First-principles data

1. SnZr3STe7 (P3m1), -3.6% biaxial strain in the (0001) plane: r2SCAN+rVV10 lattice parameter a 3.834 Å, cell parameter along the c axis 27.32 Å, volumetric mass density 6.292 g/cc, average nearest-neighbor distance ⟨d_NN⟩ 2.832 Å, min. Sn–1NN distance 2.889 Å, maximum first-shell bond length around tin 2.889 Å
2. HfCuGeSi (P4/nmm): r2SCAN lattice parameter a 3.723 Å, cell parameter along the c axis 9.012 Å, volumetric mass density 9.112 g/cc, average nearest-neighbor distance ⟨d_NN⟩ 2.545 Å
3. LuNbSe4 (C2/c): r2SCAN lattice parameter a 8.071 Å, b 14.01 Å, cell parameter along the c axis 6.410 Å, volumetric mass density 6.678 g/cc, average nearest-neighbor distance ⟨d_NN⟩ 2.570 Å, β (conventional cell) 126.8 °
4. ZrS (P4/nmm), -1% biaxial strain in the (001) plane: r2SCAN lattice parameter a 3.564 Å, cell parameter along the c axis 5.615 Å, volumetric mass density 5.740 g/cc, average nearest-neighbor distance ⟨d_NN⟩ 2.607 Å, min. S–1NN distance 2.607 Å, maximum first-shell bond length around sulfur 2.902 Å [experiment: unstrained ZrS (P4/nmm): a = 3.55, c = 6.31 Å (diffraction)]
5. Ga2NAs (R3m): r2SCAN lattice parameter a 3.591 Å, cell parameter along the c axis 17.97 Å, volumetric mass density 5.669 g/cc, average nearest-neighbor distance ⟨d_NN⟩ 2.091 Å, min. As–1NN distance 2.333 Å, maximum first-shell bond length around arsenic 2.442 Å
6. foordite (SnNb2O6), -3.6% uniaxial strain along [100]: r2SCAN lattice parameter a 16.55 Å, b 4.957 Å, cell parameter along the c axis 5.616 Å, volumetric mass density 5.774 g/cc, average nearest-neighbor distance ⟨d_NN⟩ 1.904 Å, min. O–1NN distance 1.831 Å [experiment: SnNb2O6 (C2/c): a = 17.12 Å (film, 20 nm, X-ray diffraction, on the paper's own axes)]
7. Hg3ZnTe4 (Pm), -2.4% uniaxial strain along [100]: r2SCAN lattice parameter a 7.320 Å, b 4.580 Å, cell parameter along the c axis 7.944 Å, volumetric mass density 7.342 g/cc, average nearest-neighbor distance ⟨d_NN⟩ 2.737 Å, min. Te–1NN distance 2.640 Å
8. GeO (Pca21): r2SCAN+rVV10 lattice parameter a 5.054 Å, b 5.269 Å, cell parameter along the c axis 4.739 Å, volumetric mass density 4.665 g/cc, average nearest-neighbor distance ⟨d_NN⟩ 1.918 Å, average nearest-neighbor distance around Ge (CN = 3) 1.936 Å
9. ZnHfO3 (R3c): r2SCAN lattice parameter a 5.282 Å, cell parameter along the c axis 14.33 Å, volumetric mass density 8.399 g/cc, average nearest-neighbor distance ⟨d_NN⟩ 2.002 Å, average nearest-neighbor distance around O (CN = 4) 2.139 Å
10. Ga3PAs2 (P3m1): r2SCAN lattice parameter a 3.955 Å, cell parameter along the c axis 9.693 Å, volumetric mass density 4.931 g/cc, average nearest-neighbor distance ⟨d_NN⟩ 2.405 Å
11. Sc6TeS12 (R-3): PBEsol lattice parameter a 11.23 Å, cell parameter along the c axis 10.56 Å, volumetric mass density 3.377 g/cc, average nearest-neighbor distance ⟨d_NN⟩ 2.534 Å
12. MgGa3 (Pm-3m): r2SCAN lattice parameter a 4.148 Å, volumetric mass density 5.432 g/cc, average nearest-neighbor distance ⟨d_NN⟩ 2.933 Å
13. C2F6O3 (P-1), at 3 GPa: r2SCAN+D3(BJ) lattice parameter a 4.488 Å, b 7.010 Å, cell parameter along the c axis 7.366 Å, volumetric mass density 2.729 g/cc, average nearest-neighbor distance ⟨d_NN⟩ 1.343 Å, min. O–1NN distance 1.385 Å
14. MgGa2SnN4 (I-42m): r2SCAN lattice parameter a 4.648 Å, cell parameter along the c axis 9.338 Å, volumetric mass density 5.573 g/cc, average nearest-neighbor distance ⟨d_NN⟩ 1.994 Å
15. MgZnO2 (R-3m), +1.6% uniaxial strain along [0001]: r2SCAN lattice parameter a 2.986 Å, cell parameter along the c axis 29.82 Å, volumetric mass density 5.266 g/cc, average nearest-neighbor distance ⟨d_NN⟩ 2.116 Å, min. Mg–1NN distance 2.099 Å, maximum first-shell bond length around magnesium 2.115 Å
16. PdAu2Sn4 (R-3m): r2SCAN lattice parameter a 4.435 Å, cell parameter along the c axis 28.35 Å, volumetric mass density 10.06 g/cc, average nearest-neighbor distance ⟨d_NN⟩ 2.768 Å, min. Pd–1NN distance 2.759 Å, maximum first-shell bond length around palladium 2.810 Å
17. SnGeO4 (I41md): r2SCAN lattice parameter a 6.506 Å, cell parameter along the c axis 6.074 Å, volumetric mass density 6.596 g/cc, average nearest-neighbor distance ⟨d_NN⟩ 1.906 Å
18. MgGaP (P4/nmm): r2SCAN lattice parameter a 3.680 Å, cell parameter along the c axis 8.572 Å, volumetric mass density 3.575 g/cc, average nearest-neighbor distance ⟨d_NN⟩ 2.410 Å, avg. NN distance (P) 2.304 Å
19. Pb5S4Te (R-3m), -2% biaxial strain in the (11-20) plane: HSE06 lattice parameter a 4.247 Å, cell parameter along the c axis 51.56 Å, volumetric mass density 7.853 g/cc, average nearest-neighbor distance ⟨d_NN⟩ 2.949 Å, min. Te–1NN distance 3.161 Å, maximum first-shell bond length around tellurium 3.187 Å
20. Sr3SbBr3 (Pm-3m): HSE06 lattice parameter a 6.441 Å, volumetric mass density 3.880 g/cc, average nearest-neighbor distance ⟨d_NN⟩ 3.220 Å
21. WPd3 (I4/mmm), at 5 GPa: r2SCAN lattice parameter a 3.824 Å, cell parameter along the c axis 7.926 Å, volumetric mass density 14.42 g/cc, average nearest-neighbor distance ⟨d_NN⟩ 2.704 Å
22. CrMn2Ga (Fm-3m): r2SCAN (remark: doubtful: the run may have ended in a false, metastable or unconverged electronic or spin state) lattice parameter a 6.267 Å, volumetric mass density 6.250 g/cc, average nearest-neighbor distance ⟨d_NN⟩ 2.714 Å, min. Ga–1NN distance 2.714 Å, maximum first-shell bond length around gallium 2.714 Å
23. beta-Si3N4 (P63/m), +1.5% biaxial strain in the (0001) plane: r2SCAN lattice parameter a 7.720 Å, cell parameter along the c axis 2.890 Å, volumetric mass density 3.124 g/cc, average nearest-neighbor distance ⟨d_NN⟩ 1.744 Å, min. N–1NN distance 1.743 Å, maximum first-shell bond length around nitrogen 1.753 Å [experiment: unstrained Si3N4 (β, P63/m): a = 7.608, c = 2.911 Å, density = 3.2 g/cm³ (whisker)]
24. Y6WO12 (R-3): HSE06 lattice parameter a 9.743 Å, cell parameter along the c axis 9.310 Å, volumetric mass density 5.918 g/cc, average nearest-neighbor distance ⟨d_NN⟩ 2.087 Å, min. W–1NN distance 1.927 Å, maximum first-shell bond length around tungsten 1.927 Å [experiment: a = 9.751, c = 9.309 Å (diffraction); Y6WO12 (Fm-3m): density = 6000 kg/m³]